SevenNet-0 (machine-learned potential) predicts that YScSi2O7 (C2/c, no. 15) (C2 ordered phase, 33% dissimilar pairs) has an enthalpy of formation of -3.22 eV atom⁻¹.

PET-OMat-S (machine-learned potential) gives ordered NiGe0.5Si0.5 (Pmc21, no. 26) ([100] axis strained uniaxially by -1.2%) a V/N of 12.9 A^3/atom.

PBEsol predicts that Ru2CoNiAl4 (Cmmm, no. 65) (ε_biax = -3% in the (001) plane) has a V/N of 12.0 A^3/atom.

rVV10 predicts that ordered In0.5Al0.5Sn2O (P-6m2, no. 187) has a density of states at the Fermi level of 0.426 states/eV per atom.

PBE gives In2NSb (R3m) (remark: doubtful) an average vF of 5.176 10⁵ m/s.

revTPSS gives Pb3Zn2S3Se2 (R3m, no. 160) a hole effective mass (harmonic mean over directions) of 0.668 m_0.

PBEsol gives ordered Sn0.5Ge0.5Te (R-3m, no. 166) (+2% uniaxial deformation along [11-20], cell otherwise fixed) a total energy per atom referenced to zero strain of 3.240 meV per atom and a σ (uniaxial, tension positive) of 1.867 GPa.

PBE predicts that ordered SrHf0.5Ti0.5O3 (Pmm2, no. 25) (remark: doubtful: it includes the strain energy of another functional's geometry) has an enthalpy of formation of -3.18 eV atom⁻¹.

r2SCAN predicts that In2GaP3 (Imm2, no. 44) has a V/N of 23.8 A^3/atom.

SevenNet-l3i5 (machine-learned potential) predicts that InAl2GaN3Sb (P1, no. 1) has a G_VRH of 24.93 GPa, a modulus of elasticity (Hill average) of 65.97 GPa, a VRH Poisson's ratio of 0.323, a polycrystalline longitudinal sound velocity of 4.317 km s⁻¹, a polycrystalline shear wave velocity of 2.207 km s⁻¹ and a θD from elastic constants of 290.2 K.

WC predicts that D03 triiron silicide (remark: doubtful: it includes the strain energy of another functional's geometry) has an enthalpy of formation of -0.35 eV atom⁻¹. In the lab, Fe3Si (Fm-3m) shows a formation enthalpy of -93.72 kJ/mol.

PBE gives La3Ti2AlO9 (P-3m1, no. 164) ([0001], [11-20] shear strain component = +3%) a N(E) within ~0.4 eV of EF of 0.384 states/eV per atom, a spin polarization near EF of 11.86 %, a maximum local spin moment of 0.304 Bohr magnetons, a total energy per atom referenced to zero strain of 2.566 meV per atom and a τ of 2.300 GPa.

PBE0@PBE predicts that ordered Mg0.25Zn0.75O (I-42m, no. 121) (ε_biax = +1.2% in the (001) plane) has a theoretical energy band gap of 3.78 eV. As measured, Mg0.25Zn0.75O (alloy, P63mc) has a band gap of 3.83 eV (film, optical absorption).

vdW-DF-cx gives tungsten(VI) oxide (Cmcm, no. 63) a theoretical energy band gap of 1.12 eV. When WO3 (P21/c) is measured, the band gap is 2.7 eV (indirect).

TPSS predicts that TiNbAl2 (Pmmm, no. 47) has a V/N of 16.3 A^3/atom.

PBE predicts that lanthanum ferrite (Imma, no. 74) has a N(E) within ~0.2 eV of EF of 0.508 states/eV per atom, a spin polarization near EF of -55.95 % and a maximum local spin moment of 2.708 Bohr magnetons. When LaFeO3 (orthorhombic perovskite, Pnma) is measured, the ordered moment is 4.6 μB (for Fe).

r2SCAN gives W2CO (P-6m2, no. 187) (in the unit cell of Nb2CO) a N(E) within ~0.2 eV of EF of 0.410 states/eV per atom and an average vF of 5.741 10⁵ m/s.

SevenNet-l3i5 (machine-learned potential) predicts that SnTiO2 (R-3m, no. 166) has a lowest optical phonon frequency at Γ (imaginary shown as negative) of -158.9 cm^-1.

r2SCAN predicts that ordered Sn0.6Ge0.4 (P4/mbm, no. 127) has a N(E) within ~0.2 eV of EF of 0.433 states/eV per atom.

r2SCAN predicts that Pb3HfTi2S9 (Cmmm) has a V/N of 23.1 A^3/atom.

r2SCAN+D3(BJ) predicts that SiI3 (C2/m) has a V/N of 42.1 A^3/atom. In experiments on SiI3 (R-3), the volume is 40.90 Å³/atom (173 K, diffraction).

r2SCAN gives Ba2YBiO6 (Fm-3m, no. 225) (in the unit cell of Ba2YNbO6) a VRH Poisson's ratio of 0.275, a polycrystalline longitudinal sound velocity of 6.165 km s⁻¹, a polycrystalline shear wave velocity of 3.436 km s⁻¹ and a θD from elastic constants of 460.5 K.

rVV10 predicts that SnPtS4 (P-3m1, no. 164) has a lowest optical phonon frequency at Γ (imaginary shown as negative) of 30.56 cm^-1.

optB88-vdW gives manganese arsenide (P63/mmc, no. 194) (initial structure: P63/mmc) a N(E) within ~0.2 eV of EF of 0.715 states/eV per atom, an average vF of 3.508 10⁵ m/s, a spin polarization near EF of -23.42 %, a maximum local spin moment of 2.759 Bohr magnetons and a ΔE relative to Pnma of 32.78 meV per atom. Measurements on MnAs (P63/mmc) find an ordered moment of 3.5 μB (NiAs type, powder, for Mn, 130 K, magnetic form factor extrapolated to zero scattering vector, neutron diffraction).